Calculated properties

B33 HfPt (Cmcm) by r2SCAN meta-GGA -> formation enthalpy -1.22 eV atom⁻¹; vs experiment: formation enthalpy = -226 kJ/mol (experimental value quoted from Gachon et al.)
Sb₂Te₂S (No. 166) by HSE06+D3 -> formation enthalpy -0.18 eV atom⁻¹
Ti2SnO6 (Pbcn) by r2SCAN meta-GGA -> formation enthalpy -2.82 eV atom⁻¹
tetragonal TlInTe₂ (No. 140) by r2SCAN meta-GGA -> formation enthalpy -0.49 eV atom⁻¹
Mg₂Ti₃O₈ (No. 186) by r²SCAN+rVV10 -> formation enthalpy -3.26 eV atom⁻¹
Ag₂CdSnSe₃S (No. 7) by r²SCAN+rVV10 -> formation enthalpy -0.40 eV atom⁻¹
Ra₃TiTa₄O₁₅ (No. 7) by r2SCAN meta-GGA -> formation enthalpy -3.25 eV atom⁻¹
Ag₂Al₂TeS₃ (No. 5) by r2SCAN meta-GGA -> formation enthalpy -0.77 eV atom⁻¹
Ni2CuB (C2/m) by r2SCAN meta-GGA -> formation enthalpy -0.17 eV atom⁻¹
CaLaMgTaO₆ (No. 4) by r2SCAN meta-GGA -> formation enthalpy -3.42 eV atom⁻¹
Hf₂O (No. 58) by r2SCAN meta-GGA -> formation enthalpy -1.92 eV atom⁻¹
Li3Pd4Sb (I4/mmm) by r²SCAN+rVV10 -> formation enthalpy -0.52 eV atom⁻¹
CuCdAlS₃ (No. 8) by r²SCAN+rVV10 -> formation enthalpy -0.88 eV atom⁻¹
BaSn₃ (No. 194) by r2SCAN meta-GGA -> formation enthalpy -0.50 eV atom⁻¹; vs experiment: formation enthalpy = -194.6 kJ/mol
beta-FeB by r2SCAN meta-GGA -> formation enthalpy -0.25 eV atom⁻¹; vs experiment: formation enthalpy = -71.2 kJ/mol (powder, 298 K)
Na₂PdC₂ (No. 164) by r²SCAN+rVV10 -> formation enthalpy 0.00 eV atom⁻¹